Task: estimate the r²SCAN result for Li3SrAlTe4 (P-43m) (-1% biaxial strain in the (001) plane).
Answer: hole mass (harmonic mean over directions) 0.819 m_e

Q: What does SevenNet-0 (machine-learned potential) give for NaLa2FeO6 (R-3, No. 148) (+2% biaxial strain parallel to (11-20), zero out-of-plane strain)?
A: The energy relative to the unstrained cell is 4.617 meV/atom and the mean in-plane stress, positive in tension is 2.777 GPa.

Q: What does PBEsol give for Ge2SiC (Pmm2, No. 25) (at a pressure of 12 GPa)?
A: The lattice constant a is 3.220 Å, the lattice constant b is 3.681 Å, the lattice constant c is 10.23 Å, the density is 5.077 g/cm³, the mean distance to the nearest neighbour is 2.099 Å and the shortest distance from C to its first shell of neighbours is 1.866 Å.

Task: estimate the PBE result for ZrWSi4 (F222, No. 22).
Answer: density of states within about 0.2 eV of the Fermi level 0.273 states/eV per atom

Q: What does PBEsol give for MoGeSi (I4mm, No. 107) (+1.5% isotropic strain within the (001) plane)?
A: The lattice constant a is 3.294 Å, the lattice constant c is 7.964 Å, the density is 7.556 g/cm³, the mean distance to the nearest neighbour is 2.617 Å, the shortest distance from Si to its first shell of neighbours is 2.601 Å and the longest distance from Si to its first shell of neighbours is 2.715 Å.

Q: What does WC give for In2Al2P3Bi (Pm) (remark: doubtful: it includes the strain energy of another functional's geometry)?
A: The formation energy is -0.17 eV/atom.

Q: What does PBEsol give for InBSH4 (F-43m, No. 216)?
A: The formation energy is 0.16 eV/atom.

Q: What does HSE06@PBE give for Li2TaNbO6 (R3) (-2.25% uniaxial strain along [0001], other dimensions held)?
A: The computed smallest direct gap is 5.610 eV.

Task: estimate the r2SCAN+rVV10 result for HfTi2VO8 (Imm2, No. 44) (remark: doubtful: it includes the strain energy of another functional's geometry).
Answer: formation energy -3.34 eV/atom

Q: What does PBEsol give for Pb2SnS3 (P-3m1, No. 164)?
A: The lowest optical phonon at the zone centre (negative if imaginary) is 45.75 cm⁻¹.

Task: estimate the PBE result for InGaAsSb (R3m) (at 4 GPa).
Answer: lattice constant a 4.282 Å, lattice constant c 20.97 Å, density 5.705 g/cm³, mean distance to the nearest neighbour 2.531 Å, shortest distance from In to its first shell of neighbours 2.623 Å and longest distance from In to its first shell of neighbours 2.796 Å

Q: What does MACE-MPA-0 (machine-learned potential) give for Hf2SnO6 (P-3m1, No. 164)?
A: The volume is 11.0 Å³/atom.

Q: What does rigid-ion Morse (force field) give for Mg3Zr2O7 (Cmc21, No. 36)?
A: The volume is 11.6 Å³/atom.

Q: What does rev-vdW-DF2 give for W2SSeTe2 (P3m1) (+3% biaxial strain in the (0001) plane)?
A: The lowest optical phonon at the zone centre (negative if imaginary) is 22.38 cm⁻¹.

Q: What does r²SCAN give for In5AlAs6 (Cm)?
A: The volume is 27.5 Å³/atom.

Task: estimate the PET-OMAD-S (machine-learned potential) result for ZrVTa2Ti2C6 (P3m1) (-1% biaxial strain in the (0001) plane).
Answer: energy relative to the unstrained cell 3.435 meV/atom and mean in-plane stress, positive in tension -5.324 GPa

Q: What does SevenNet-l3i5 (machine-learned potential) give for ordered In0.8Ga0.2P0.8As0.2 (Cm, No. 8) (-2% isotropic strain within the (001) plane)?
A: The energy relative to the unstrained cell is 6.918 meV/atom and the mean in-plane stress, positive in tension is -2.140 GPa.

Q: What does SCAN give for ordered In0.5Al0.5As0.5Sb0.5 (P3m1, No. 156) (remark: doubtful: so small a gap may close between the k-points)?
A: The computed band gap is 0.07 eV.

Measurements on ScN (Fm-3m) find a volume of 11.46 Å³/atom (diffraction).
Q: What does PBE give for h-ScN (P63/mmc)?
A: The volume is 13.5 Å³/atom.

Task: estimate the SevenNet-l3i5 (machine-learned potential) result for Al2Cu (I4/mmm, No. 139) (at a pressure of 3 GPa).
Answer: lowest optical phonon at the zone centre (negative if imaginary) 160.3 cm⁻¹

Task: estimate the HSE06@PBE result for ordered MgS0.875Se0.125 (P3m1, No. 156) (uniaxial strain ε = -1% along [1-100]).
Answer: computed band gap 3.48 eV

Q: What does LDA give for BiTaSe4 (P-6m2, No. 187) (-3% isotropic strain within the (0001) plane)?
A: The density of states within about 0.2 eV of the Fermi level is 0.778 states/eV per atom.

Task: estimate the r²SCAN result for HgP4 (P21/c, No. 14).
Answer: formation energy 0.01 eV/atom

Task: estimate the PBE result for ordered ZnS0.125Se0.5Te0.375 (P3m1, No. 156).
Answer: hole mass (harmonic mean over directions) 0.252 m_e